At the HSE06 hybrid DFT level, Sr2UMgO6 (Fm-3m) shows an atomic volume of 14 Å^3/atom.
At the r²SCAN+D3(BJ) level, ScSiSe3 (R-3) shows an atomic volume of 24 Å^3/atom.
According to DFT (PBEsol), BaAu4Sb2 (R-3m) has an atomic volume of 24 Å^3/atom.
At the MACE-MPA-0 (machine-learned potential) level, IrAuS4 (P2/m) (+2.25% biaxial strain in the (001) plane) shows an atomic volume of 20 Å^3/atom.
At the r2SCAN meta-GGA level, In2AlSb3 (I4/mmm) (uniaxial [110] strain of -1.5%) shows an atomic volume of 26 Å^3/atom.
According to SevenNet-0 (machine-learned potential), Sn4C3O (Cmmm) (remark: doubtful: it relaxed to a cell whose proportions differ from the given one's by over 8%) has an atomic volume of 15 Å^3/atom.
At the rVV10 level, C14H14N4O4 (P-1) (at 4 GPa) shows an atomic volume of 8 Å^3/atom. Measurements on C14H14N4O4 (P-1) at ambient pressure find a volume of 9.93 Å³/atom (298 K, diffraction).
At the r2SCAN meta-GGA level, Ga4SnSb2Te (Fmm2) shows an atomic volume of 29 Å^3/atom.
At the DFT (PBEsol) level, chalcopyrite MgSiP2 shows an atomic volume of 21 Å^3/atom. Experiment gives it a volume of 20.65 Å³/atom (diffraction).
According to r2SCAN meta-GGA, KNdSe2 (R-3m) (remark: not the ground state; doubtful: the cell isn't fully relaxed) has an atomic volume of 31 Å^3/atom.
At the MACE-MPA-0 (machine-learned potential) level, wurtzite-derived Mg2PN3 (uniaxial [001] strain of +1.5%) shows an atomic volume of 11 Å^3/atom. Measurements on unstrained Mg2PN3 (Cmc21) find a volume of 10.87 Å³/atom (diffraction).
At the MACE-MPA-0 (machine-learned potential) level, Mn3Si (Fm-3m) shows an atomic volume of 11 Å^3/atom. When it is measured, the volume is 11.71 Å³/atom (diffraction).
At the SevenNet-0 (machine-learned potential) level, Sc3N (R-3c) ((10-10) biaxial strain, ε = -1.5%) shows an atomic volume of 18 Å^3/atom.
According to SevenNet-0 (machine-learned potential), Tl3WO3F3 (R3) has an atomic volume of 20 Å^3/atom.
According to DFT (PBEsol), Al3B2Sb5 (I-4m2) has an atomic volume of 24 Å^3/atom.
According to DFT (PBEsol), Ce2Ir3PdSi4 (P-4m2) has an atomic volume of 17 Å^3/atom.